Calculated properties

Q: What does r2SCAN+SOC give for a neutral C interstitial in TiIrGe (P-6m2) (36-atom cell, from the pure elements) (remark: doubtful: it includes the strain energy of another functional's geometry)?
A: The E<sub>form</sub> is 1.7 eV.

Task: estimate the HSE06 result for S substituting for O (site 7 of 9) in La2W2O9 (P-1) (1 in 18).
Answer: unit-cell parameter a 7.083 Å, cell length b 7.608 Å, c lattice constant 7.269 Å, average distance from the dopant atom to the nearest neighboring atom 2.339 Å and lattice volume change on a per-atom basis 7.256 %

Task: estimate the rev-vdW-DF2 result for Sc<sub>5</sub>CN<sub>4</sub> (0 0 1) (I4/m) (film thickness 9.0 Å).
Answer: electronic density of states near the Fermi level (within about 0.2 eV) 0.412 states/eV per atom

Q: What does r2SCAN+rVV10 give for O substituting for B in AlB2 (P6/mmm) (3.12% O)?
A: The electronic density of states near the Fermi level (within about 0.4 eV) is 0.123 states/eV per atom.

Q: What does LDA give for MgCd<sub>2</sub>Hg<sub>2</sub>S<sub>5</sub> (1 0 0) (I-4m2) (film thickness 4.1 Å) (remark: doubtful: it includes the strain energy of another functional's geometry)?
A: The surface energy σ is 0.5 J m⁻².

Task: estimate the Stillinger-Weber (force field) result for Cd<sub>3</sub>STe<sub>2</sub> (11-20) (P3m1) (film thickness 11.1 Å).
Answer: surface energy σ 0.6 J m⁻²

Q: What does HLE17 give for substitutional tellurium on the bromine site in NaCaClBr<sub>2</sub> (Cmcm) (1 of 12 replaced)?
A: The net μ<sub>spin</sub> per cell is 0.999 μ_B and the maximum local spin moment is 0.492 μ_B.

Q: What does MACE-MPA-0 (machine-learned potential) give for Sr<sub>2</sub>CaIn<sub>2</sub>As<sub>4</sub> (C2/m)?
A: The bulk modulus B is 36 GPa.

Q: What does HSE12s give for mullite-type Bi<sub>2</sub>Fe<sub>4</sub>O<sub>9</sub> (remark: not the ground state)?
A: The calculated largest spacing between adjacent energy levels near the Fermi level is 3.891 eV, the calculated HOMO-LUMO gap is 3.891 eV and the maximum local spin moment is 4.285 μ_B.
In experiments on Bi2Fe4O9 (Pbam), the band gap is 2.1 eV (approximate value) and the ordered moment is 3.52 μB (single crystal, for Fe, 15 K, single-crystal neutron diffraction).

Task: estimate the MACE-MPA-0 (machine-learned potential) result for Ni<sub>2</sub>Cu<sub>3</sub>Al<sub>4</sub>In (Cm).
Answer: bulk modulus B 118 GPa

Task: estimate the SevenNet-0 (machine-learned potential) result for MgGa<sub>2</sub>O<sub>4</sub> (R3m).
Answer: V/N 11 Å^3/atom

Task: estimate the HSE06 result for Bi substituting for Nb in fergusonite LuNbO4 (C2/c) (1 in 4).
Answer: calculated largest spacing between adjacent energy levels near the Fermi level 3.791 eV and calculated HOMO-LUMO gap 3.791 eV

Q: What does HSE06 give for substitutional scandium on the calcium site (12-fold site) in Ca<sub>2</sub>AsH (Cmcm) (1 of 16 replaced)?
A: The calculated largest spacing between adjacent energy levels near the Fermi level is 1.630 eV and the calculated HOMO-LUMO gap is 0.000 eV.

Q: What does PBEsol give for the (100) surface of Ni3Cu (Imm2) (7.4 Å film)?
A: The E<sub>vac</sub> − E<sub>F</sub> is 4.6 eV.

Task: estimate the PBEsol result for substitutional chlorine on the bromine site (next to 1 Fe) in Cs<sub>3</sub>FeBr<sub>5</sub> (I4/mcm) (1 of 20 replaced).
Answer: substitution energy E<sub>sub</sub> -0.3 eV

Q: What does HSE06 give for WN<sub>2</sub> (11-20) (P6<sub>4</sub>22) (film thickness 6.8 Å)?
A: The E<sub>vac</sub> − E<sub>F</sub> is 5.4 eV.

Task: estimate the optB88-vdW result for a neutral Se-on-B antisite in Y5BSe4 (I4/m) (40-atom cell, from the pure elements) (remark: doubtful: it includes the strain energy of another functional's geometry).
Answer: E<sub>form</sub> -2.4 eV

Q: What does AM05 give for MgTl<sub>2</sub>SiSe<sub>4</sub> (I-42m)?
A: The calculated band gap is 0.7 eV.

Q: What does MACE-MPA-0 (machine-learned potential) give for RuIrCuAl (P4mm)?
A: The bulk modulus B is 207 GPa.

Q: What does PBEsol+SOC give for a (0001) film of Ru4Co (about 11 Å thick ({111} on the underlying cubic axes), with Cu for the outermost Ru)?
A: The E<sub>vac</sub> − E<sub>F</sub> is 4.9 eV.

Task: estimate the r²SCAN result for NaRhSe<sub>2</sub> (R-3m).
Answer: harmonic mean of the directional hole effective masses 1.631 m_e

Task: estimate the r²SCAN result for Ta2Ru (P4/mmm).
Answer: ΔE<sub>f</sub> -0.3 eV/atom

Q: What does r2SCAN+rVV10 give for substitutional lutetium on the lanthanum site in LaTi<sub>2</sub>Rh<sub>2</sub> (I4/mmm) (1 of 5 replaced)?
A: The electronic density of states near the Fermi level (within about 0.4 eV) is 0.862 states/eV per atom.

Task: estimate the PBEsol result for the (100) surface of V4Al3 (I4/mmm) (7.8 Å film).
Answer: E<sub>vac</sub> − E<sub>F</sub> 3.7 eV